Q: What does r²SCAN give for Li2HoYMg2W2N8 (P1) (remark: 4f levels left out)?
A: The theoretical energy gap is 3.22 eV.

Q: What does r²SCAN give for Y2BiO (P4/nmm)?
A: The theoretical energy gap is 0.00 eV.

Task: estimate the GGA-PBEsol result for Sc4Si7 (Pmm2, no. 25).
Answer: theoretical energy gap 0.00 eV

Task: estimate the r²SCAN result for Si13As9 (P2/m, no. 10).
Answer: theoretical energy gap 1.14 eV

Q: What does r²SCAN give for Sr2TiSiN4 (Pca21, no. 29)?
A: The theoretical energy gap is 2.94 eV.

Q: What does r2SCAN+rVV10 give for MoTe2 (Pmn21)?
A: The theoretical energy gap is 0.00 eV.
Measurements on MoTe2 (2H, P63/mmc) find a band gap of 1.0 eV.

Q: What does HSE give for BiFeO3 (Cc)?
A: The theoretical energy gap is 3.35 eV.

Task: estimate the HSE result for SmAc3Be4O10 (P1, no. 1) (remark: 4f levels left out).
Answer: theoretical energy gap 5.87 eV

Q: What does HSE give for TiTaRu4GaGe (P4/mmm, no. 123)?
A: The theoretical energy gap is 0.23 eV.

Q: What does HSE give for K3LiSi4 (Pnma, no. 62)?
A: The theoretical energy gap is 1.99 eV.

Q: What does DD-r2SCANH with spin-orbit coupling give for RuN3F2 (C2/m, no. 12)?
A: The theoretical energy gap is 4.01 eV.

Q: What does HSE give for CaGa2Si2As2 (R-3m, no. 166)?
A: The theoretical energy gap is 0.75 eV.

Task: estimate the HSE result for FeSeS (Pbca).
Answer: theoretical energy gap 2.04 eV

Q: What does HSE give for CsTlCdTe3 (Cc, no. 9)?
A: The theoretical energy gap is 1.34 eV.

Q: What does HSE give for (OF2)(PF5) (Pmn21, no. 31)?
A: The theoretical energy gap is 5.79 eV.

Task: estimate the HSE result for GdLuO3 (Pba2, no. 32).
Answer: theoretical energy gap 5.27 eV

Task: estimate the HSEsol result for BaYSbS4 (Pnma, no. 62).
Answer: theoretical energy gap 2.12 eV

Task: estimate the r²SCAN result for K4In3AlP4 (Pm, no. 6).
Answer: theoretical energy gap 0.96 eV

Q: What does HSE give for Hf2SiN4 (Fd-3m, no. 227)?
A: The theoretical energy gap is 0.00 eV.

Task: estimate the r²SCAN result for SiTe2 (Ibam).
Answer: theoretical energy gap 0.66 eV

Task: estimate the r²SCAN result for TiNb2Ge (P42/mmc, no. 131).
Answer: theoretical energy gap 0.00 eV

Q: What does r²SCAN give for CePd3Se4 (Pm-3n)?
A: The theoretical energy gap is 0.00 eV.

Q: What does HSE give for CuTiNbO5 (P21/c, no. 14) (spin-unpolarized)?
A: The theoretical energy gap is 2.38 eV.

Task: estimate the r²SCAN result for KNaLiAs (P-3m1).
Answer: theoretical energy gap 0.84 eV